DFT results

Sr2ZrTiO6 in I4/m, (100) surface, 11.2 Å film by B3LYP → electron affinity (EA) 2.4 eV
GaAl5As5P in Pmm2 by DFT-PBE → theoretical electronic band gap 1.3 eV
γ-InSe in R3m by optB88-vdW → harmonic mean of the directional hole effective masses 0.114 m₀ [lab value: hole mass 0.17 m_e (gamma-rhombohedral, along c, quoted measured value from earlier work)]
3R-niobium disulfide, two-dimensional crystal, 4 layers thick by DFT (LDA) → DOS near E_F (about ±0.2 eV) 0.923 states/eV per atom
HfO2 in P42/nmc, (100) surface, 5.3 Å film by DFT (LDA) → theoretical min. direct gap 2.510 eV [lab value: bulk HfO2 (phase not stated): smallest direct gap 5.9 eV]
fcc ruthenium (111) surface, thickness t = 8.7 Å by revPBE (remark: doubtful: it includes the strain energy of another functional's geometry) → surface formation energy 2.3 J/m2
ScGaAl₂P₄ (110) surface in P4/mmm, #123, thickness t = 7.7 Å by r2SCAN+rVV10 (remark: doubtful) → DOS near E_F (about ±0.2 eV) 0.230 states/eV per atom
Ti₂GaAs₃ in P-6m2, #187, neutral native gallium interstitial, 24 atoms/cell by DFT-PBEsol (remark: doubtful: the cells may differ in a second way, such as a distortion that only some of them made, so their differences needn't come from the stated change) → DOS near E_F (about ±0.4 eV) 0.483 states/eV per atom
VRu₂IrO₈ in Pm, #6 by revPBE → magnetization M 0.0 Bohr magnetons per atom
ordered Na₀.₅Li₀.₅NO₃ in R-3, #148, cadmium-on-lithium substitution, 1 out of 4 by DFT-PBE → substitution energy 3.4 eV
InAlPBi in Cm by r2SCAN+rVV10 → arithmetic mean of the Voigt and Reuss shear moduli 27.42 GPa, modulus of elasticity (Hill average) 70.69 GPa, Poisson's ratio from the Hill-averaged bulk and shear moduli 0.289, v_L (polycrystal) 4.071 km s⁻¹, transverse elastic wave velocity in the polycrystal 2.217 km s⁻¹, θ_D from the mean sound velocity 241.3 K
ordered Ga₀.₅Al₀.₅N (11-20) surface in P3m1, #156, thickness t = 9.4 Å by SCAN → theoretical min. direct gap 2.817 eV
monoclinic cobalt monogermanide (100) surface, thickness t = 16.9 Å by DFT-PBEsol → DOS near E_F (about ±0.2 eV) 0.639 states/eV per atom
CrCo, slab model of the (110) surface, thickness ≈ 9 Å, indexed as {100} in the underlying cubic cell, W substituted for the outermost Cr by DFT (LDA) → DOS near E_F (about ±0.2 eV) 1.182 states/eV per atom
CaZnBiF in P4/nmm, #129, neutral native bismuth interstitial, pure-element reservoirs, 32-atom supercell by DFT (LDA) (remark: doubtful: it includes the strain energy of another functional's geometry) → E_f 2.0 eV
ordered InP₀.₅As₀.₅ in P2₁3, #198 by PBE+D3(BJ) (remark: doubtful: it includes the strain energy of another functional's geometry) → formation energy per atom -0.1 eV per atom
PdTa₂S₃Se₃, bismuth-on-selenium substitution (site 1 of 3) in a sheet, 1 out of 9 by DFT-PBEsol (remark: doubtful: it includes the strain energy of another functional's geometry) → substitution energy 1.5 eV
PtSn4 in Ccce, (110) surface, 5.6 Å film by DFT-PBEsol → theoretical electronic band gap 0.0 eV [lab value: bulk PtSn4 (orthorhombic PtSn4 type, Ccce): band gap 0 eV (metallic, no gap)]
ordered InP₀.₆As₀.₂Sb₀.₂ in Cm, #8 by DFT-PBE → unit cell dimension a 7.512 Å, lattice parameter b 4.337 Å, c lattice constant 17.96 Å
Sb2Te3 in Pnma, sheet, 2 layers by HSE06@PBE → valence band maximum below the vacuum level 4.7 eV
Ga3As2Sb in Imm2 by MACE-MPA-0 (machine-learned potential) → cell volume per atom 26 Å3/atom
hcp titanium (11-20) surface, thickness t = 5.9 Å by DFT (LDA) → E_vac − E_F 3.2 eV [lab value: Ti (P63/mmc): work function 4.33 eV (approximate)]
CuAu-ordered GaP₀.₅As₀.₅, sulfur-on-phosphorus substitution, 1 out of 8 by DFT-PBEsol → substitution energy 0.5 eV
ordered Bi₂S₀.₅Se₂.₅ in C2/m, #12, two-dimensional crystal, number of layers: 1 by PBE+D3(BJ) → formation energy per atom -0.3 eV per atom
Al4AsP3 in P-43m, neutral As-on-P antisite, 32-atom cell, from the pure elements by MACE-MPA-0 (machine-learned potential) → E_f 0.3 eV
tin monoxide in Pmn2₁, #31, two-dimensional crystal, 2 layers thick by DFT (LDA) → cleavage energy 0.4 J/m2
Co₂NiSi₆ (001) surface in Immm, #71, thickness t = 22.5 Å by WC → DOS near E_F (about ±0.2 eV) 0.310 states/eV per atom
1T-hafnium disulfide in P-3m1, #164, neutral hydrogen in an interstitial position, 27 atoms/cell by PBE+D3(BJ) (remark: doubtful) → total spin moment per cell 0.347 μ_B, largest atomic spin magnetic moment 0.024 μ_B
BaTeO3 in P21/m, (001) surface, 6.8 Å film by DFT-r2SCAN → average nearest-neighbor distance ⟨d_NN⟩ 2.046 Å, slab thickness between the outermost nuclei 4.942 Å, shortest interatomic distance 1.865 Å
rock-salt silicon carbide, boron-on-carbon substitution, 1 out of 27 by DFT-PBEsol → DOS near E_F (about ±0.4 eV) 0.152 states/eV per atom
In₂AlAs₃ (100) surface in I-4m2, #119, thickness t = 4.3 Å by RPBE+D3 → electron affinity (EA) 3.6 eV
GaAl₅N₆ in P3m1, #156 by HSE03 → theoretical largest energy gap near the Fermi level 4.557 eV, theoretical occupied-unoccupied gap 4.557 eV